HSE predicts that B2 MgLa (Pm-3m) has a calculated E_gap of 0.0 eV. Experiment gives MgLa (Pm-3m) a band gap of 0 eV (a metal, no gap).
rev-vdW-DF2 predicts that zeta′-Au5Sn (under 15 GPa) has a calculated E_gap of 0.0 eV. Experimentally, Au5Sn (R32) at ambient pressure has a band gap of 0 eV (a metal, no gap).
GAM predicts that Hg3SSe2 (P3m1) (-2.4% uniaxial strain along [11-20]) (remark: without LO-TO splitting) has a top zone-centre optical mode of 236 cm⁻¹.
vdW-DF3-opt1 predicts that NbRh2Al (Fm-3m) (remark: without LO-TO splitting) has a top zone-centre optical mode of 274 cm⁻¹.
GGA-PBEsol gives Ga4NP2As (Cm) (-1.2% biaxial strain in the (001) plane) a softest optical mode frequency at q = 0 (negative if unstable) of 67.13 cm⁻¹.
MACE-MPA-0 (machine-learned potential) gives ScCo2CSi (Fmm2) a V/N of 11 Å³/atom.
PET-OMAD-S (machine-learned potential) predicts that Pd3Zn (Pm-3m) (under biaxial strain of +1.5% in the (001) plane, other dimensions fixed) (remark: without LO-TO splitting) has a top zone-centre optical mode of 212 cm⁻¹.
HSE12s gives La2CuAuZn4Ge2 (Amm2) a calculated E_gap of 0.0 eV.
r2SCAN+SOC predicts that Y3PdAg2 (P4/mmm) (at 1.5 GPa) has a density of states N(E) averaged over approximately EF ± 0.2 eV of 0.665 states/eV per atom.
GGA-PBEsol gives Sr2Ca2Zn2P2BiSb (Cm) (remark: without LO-TO splitting) a top zone-centre optical mode of 278 cm⁻¹.
r²SCAN gives Ti2WNi (P4/mmm) a basal-plane resistivity due to electron-phonon scattering at 300 K of 22.00 μΩ-cm, a 300 K lattice-scattering resistivity along c of 33.51 μΩ-cm, a λep of 0.522 and a mean free path of electrons at 300 K of 4.023 nm.
HSE predicts that BaCdOPo (P6_3mc) ((10-10) biaxial strain, ε = +1.5%) has a calculated E_gap of 1.4 eV.
PBE0 predicts that SrAgAs (P63/mmc) has a calculated smallest direct gap of 1.004 eV.
r²SCAN predicts that L10 FePt (P4/mmm) has a heat of formation of -0.3 eV/atom. As measured, FePt (P4/mmm) has a formation enthalpy of -45.9 kJ/mol (give or take 0.02).
vdW-DF-cx gives CuTaAl6 (P4/mmm) a density of states N(E) averaged over approximately EF ± 0.2 eV of 0.518 states/eV per atom.
PET-OMAD-S (machine-learned potential) gives CaMg2NP (P4/mmm) a C44 of 55.93 GPa, a polycrystalline Poisson's ratio ν (Hill average) of 0.184, a longitudinal wave speed cL in a polycrystal of 7.896 km s⁻¹, an aggregate shear-wave velocity VS of 4.914 km s⁻¹ and a θD from the mean sound velocity of 635.2 K.